* CsKBr2, thin (11-20)-oriented layer, approximately 7 Å thick, with Rb on the outermost Cs sites: PBE0@PBE calculated energy gap 5.74 eV
* hexagonal Ni2Ge (P63/mmc, No. 194), (11-20) surface plane, t_film = 7.9 Å: DFT (PBEsol) calculated energy gap 0.00 eV
* w-BN: DFT (PBEsol) calculated energy gap 4.95 eV; vs measured: BN (hexagonal, P63/mmc): band gap = 6.4 eV (approximate)
* 4H-SnS2, 2D sheet, 4-layer slab: GLLB-SC calculated energy gap 2.40 eV; vs measured: bulk SnS2 (4-layer polytype, P63mc): band gap = 2.22 eV (optical absorption)
* γ-Y2Si2O7 (P21/c): HSE06@PBE calculated energy gap 6.78 eV
* monoclinic CuCrBr4 (P2/m, No. 10): optB88-vdW calculated energy gap 0.00 eV
* rhombohedral Al4C3 (R-3m), (11-20) surface, 8.3 Å film: HSE06+D3(BJ) calculated energy gap 1.68 eV; vs measured: bulk Al4C3 (R-3m): band gap = 2.3 eV (single crystal, optical absorption)
* trigonal Si3C2Ge (P3m1, No. 156), (11-20) surface plane, t_film = 9.8 Å: DFT-LDA calculated energy gap 0.00 eV
* rhombohedral NaYAsBr (R3m, No. 160), (11-20) surface plane, t_film = 8.2 Å: HSE06@PBE calculated energy gap 2.36 eV
* trigonal Te (P3121, No. 152), (0001) surface plane, t_film = 8.0 Å: PW91+SOC calculated energy gap 0.00 eV; vs measured: bulk Te (P3121): band gap = 0.32 eV (298 K)
* SiO2 (Cc), (010) surface, 12.8 Å film: HSE06@PBE calculated energy gap 3.75 eV; vs measured: bulk SiO2 (phase not stated): band gap = 9.0 eV (300 K)
* γ-GaSe, 2D sheet, 3-layer slab: HSE06@PBE calculated energy gap 2.12 eV; vs measured: GaSe (R3m): band gap = 3.0 eV (film, doped, 2 layers, 77 K, Scanning tunnelling spectroscopy)
* tetragonal NiPdMn2 (I4/mmm, No. 139): WC (remark: not the ground state) calculated energy gap 0.00 eV
* monoclinic Ga3Al2PSb3As (Cm, No. 8): HSE06@PBE calculated energy gap 0.80 eV
* orthorhombic HfTiO4 (P21212, No. 18), (010) surface plane, t_film = 7.6 Å: rSCAN calculated energy gap 2.91 eV; vs measured: HfTiO4 (orthorhombic, Pbcn): optical gap = 3.42 eV (nanostructure, nanocrystalline sputtered film, allowed indirect transition, optical transmission)
* tetragonal Li2KAgF4 (I-4, No. 82): PBE0@PBE calculated energy gap 5.41 eV